{"formula": "BaSc3Te6(1 0 -1) surface", "sg": "C2/m, no. 12", "xc": "r2SCAN meta-GGA", "surface energy [J m-2]": 0.36}
{"formula": "CsRbSnSiTe4", "sg": "P21/c, no. 14", "xc": "HSE06 hybrid DFT", "theoretical E_gap [eV]": 1.95}
{"formula": "Sr2GeAs4", "sg": "I-42d, no. 122", "xc": "HSE06 hybrid DFT", "theoretical E_g^dir [eV]": 0.72}
{"formula": "SrFeO4", "sg": "I41/a, no. 88", "xc": "r2SCAN meta-GGA", "ρ [g/cm³]": 4.18, "energy relative to competing phases [meV atom⁻¹]": 69, "E_coh per atom [eV atom⁻¹]": 4.81}
{"formula": "Hf2Ir5AlB2", "sg": "P4/mbm, no. 127", "xc": "DFT (PBEsol)", "volume per atom [Å³ per atom]": 13.4}
{"formula": "Ag2HgGeTeSe3", "sg": "Cm, no. 8", "xc": "Meep, on r2SCAN+rVV10", "wire-grid polarizer extinction ratio at 365 nm [dB]": 18.5, "TM transmittance of the wire-grid polarizer at 365 nm [%]": 71}
{"formula": "TlYTe2", "sg": "R-3m, no. 166", "xc": "r2SCAN+rVV10", "theoretical E_gap [eV]": 0.80}
{"formula": "RbHg2GaO4(1 0 0) surface", "sg": "P42/n, no. 86", "xc": "r2SCAN meta-GGA", "remark": "perhaps lowered by a distortion", "surface energy [J m-2]": 0.24}
{"formula": "SrNi4P12", "sg": "Im-3, no. 204", "xc": "r2SCAN meta-GGA", "volume per atom [Å³ per atom]": 14.6}
{"formula": "InGa3", "sg": "Cmcm, no. 63", "xc": "r2SCAN+rVV10", "net magnetic moment μ [μB/atom]": 0.00}
{"formula": "NaCaCu2O4", "sg": "I4/mmm, no. 139", "xc": "r2SCAN meta-GGA", "ρ [g/cm³]": 4.71, "energy relative to competing phases [meV atom⁻¹]": 104, "E_coh per atom [eV atom⁻¹]": 4.27, "density of states at the Fermi energy [per eV per atom]": 0.33}
{"formula": "RbGeSbO5", "sg": "Pna21", "xc": "HSE06 hybrid DFT", "theoretical E_g^dir [eV]": 4.31}
{"formula": "wurtzite CdS", "sg": "P63mc", "xc": "ensemble Monte Carlo (on r2SCAN's valleys corrected by HSE06)", "electron v_avg from x = 0 to 50 nm under an applied field of 100 kV/cm [10⁷ cm/s]": 2.49, "v_drift (electrons, F = 100 kV/cm) [10⁷ cm/s]": 1.54}
{"formula": "In2TiSe5", "sg": "P-1", "xc": "an optimally tuned hybrid (PBE-based)", "tuned percentage of short-range HF exchange [%]": 24.7, "position variance ⟨r²⟩ − ⟨r⟩² of the tuning Wannier function [Å²]": 2.63}
{"formula": "BaSrScTaO6", "sg": "I-4, no. 82", "xc": "r2SCAN meta-GGA", "ρ [g/cm³]": 6.69, "energy relative to competing phases [meV atom⁻¹]": 12, "E_coh per atom [eV atom⁻¹]": 6.78}
{"formula": "Sn3WO6", "sg": "P21/m", "case": "(011) surface", "xc": "r2SCAN meta-GGA", "surface energy [J m-2]": 0.29}
{"formula": "Sm2Hg2W3O12(SO4)", "sg": "P1, no. 1", "case": "(0 0 1)-oriented surface, same facet, different termination", "xc": "r2SCAN+rVV10", "surface energy [J m-2]": 0.67}
{"formula": "Cu3VTeS3", "sg": "R3m, no. 160", "xc": "r2SCAN meta-GGA", "net magnetic moment μ [μB/atom]": 0.00}
{"formula": "Pd4Cu2AgH3", "sg": "I4mm", "xc": "r2SCAN+rVV10", "ρ [g/cm³]": 10.38, "energy relative to competing phases [meV atom⁻¹]": 8}
{"formula": "Ba3VO5", "sg": "I4/mcm, no. 140", "xc": "r2SCAN+U", "shear modulus [GPa]": 35, "tensile modulus [GPa]": 92}
{"formula": "Li5MgHf18N24", "sg": "P-3m1", "case": "wavelength: 633, thickness: 10", "xc": "DFT (PBEsol)", "reflectivity difference ΔR between polarisations at λ = 633 nm [points]": 0, "mean absorption cross section per unit volume of a small sphere in water at wavelengths from 400 to 700 nm [μm² per μm³]": 6.4, "mean absorption cross section per unit volume of a small sphere in water at wavelengths from 700 to 1350 nm [μm² per μm³]": 31.2, "mean imaginary relative permittivity ε″ due to interband transitions in the 800–2500 nm range": 0.3}
{"formula": "ZnNiPt2O6", "sg": "Cmmm, no. 65", "xc": "r2SCAN+U", "ρ [g/cm³]": 9.55, "energy relative to competing phases [meV atom⁻¹]": 51}
{"formula": "Li2O2", "sg": "C2/m, no. 12", "xc": "HSE06 hybrid DFT", "theoretical E_g^dir [eV]": 5.11, "experiment": "Li2O2 (P63/mmc): optical gap = 3.0 eV (powder, 295 K, UV/Vis diffuse reflectance)"}
{"formula": "monoclinic NaSbS2", "sg": "C2/c", "xc": "r2SCAN meta-GGA", "remark": "without LO-TO splitting", "ω_max(Γ) [cm⁻¹]": 317}